CsMgAuSe2 in No. 13 was studied in SevenNet-l3i5 (machine-learned potential), where its polycrystalline shear modulus in the Voigt-Reuss-Hill approximation equals 5.33 GPa, its VRH-averaged elastic modulus E equals 14.45 GPa, its ν_H equals 0.355, its v_L (polycrystal) equals 2.099 km s⁻¹, its transverse acoustic velocity v_T in polycrystalline form equals 0.994 km s⁻¹ and its Debye temperature from elastic constants equals 105.4 K.
LaNi2Si2 in No. 139 was studied in HSE12s, where its calculated energy gap equals 0.0 eV.
Sb2ZrO5 in Cmc21 was studied in r²SCAN+D3(BJ) (remark: doubtful), where its hole effective mass (harmonic mean over directions) equals 1.425 m0.
Sr3CaSn2O8 in No. 6 was studied in r2SCAN, where its mass density equals 5.516 g/cm³, its mean nearest-neighbor separation equals 2.190 Å, its lattice parameter a equals 6.007 Å, its unit-cell edge length b equals 3.341 Å, its cell parameter along the c axis equals 10.02 Å and its conventional-cell β equals 90.35 °.
LiFeCl4 in No. 65 was studied in HSE06, where its frequency of the highest optical mode at Γ in the computed cell equals 368.9 1/cm.
Within r2SCAN, Cd3ZnHgSe4Te in No. 8 is found to have an E_f of -0.6 eV per atom.
Within r2SCAN, YAu2Ga3 in No. 191 (constrained to the YRh2Ga3 lattice) is found to have an average DOS within approximately ±0.2 eV of the Fermi level of 0.253 states/eV per atom, a ħω_p (directional average) of 5.991 eV, a ħω_p,ab of 6.168 eV, an intraband plasma frequency ω_p (E ∥ c) of 5.620 eV, a ρ × λ (directional average) of 13.75 10⁻¹⁶ Ω m² and a ρλ figure of merit for basal-plane transport of 12.69 10⁻¹⁶ Ω m².
CaYCuSi in F-43m was studied in PBEsol, where its average DOS within approximately ±0.2 eV of the Fermi level equals 0.428 states/eV per atom, its average electron speed at the Fermi level equals 4.288 10⁵ m/s, its polycrystalline shear modulus in the Voigt-Reuss-Hill approximation equals 38.89 GPa, its VRH-averaged elastic modulus E equals 97.79 GPa, its elastic constant C11 equals 107.4 GPa and its elastic constant C12 equals 47.03 GPa.
Within TASK, CuIn4AlTe8 in P-42m (remark: doubtful) is found to have a hole effective mass (harmonic mean over directions) of 0.500 m0.
Within PBEsol, CuBiS2 in Pnma is found to have a calculated energy gap of 0.4 eV. Experimentally, it has a band gap of 1.65 eV.
Within HSE06, L-Mg2NF (at 10 GPa) is found to have a calculated E_g (direct) of 4.011 eV.
Within HSE06, naquite (FeSi) (biaxially strained by +3% in the (001) plane, cell otherwise fixed) is found to have a calculated E_g (direct) of 1.508 eV, a strain energy of 33.12 meV per atom and a half-trace of the in-plane stress tensor (compression negative) of 15.81 GPa. When unstrained FeSi (cubic FeSi (B20), P213) is measured, the smallest direct gap is 0.07 eV (single crystal, 7 K, spectroscopic ellipsometry).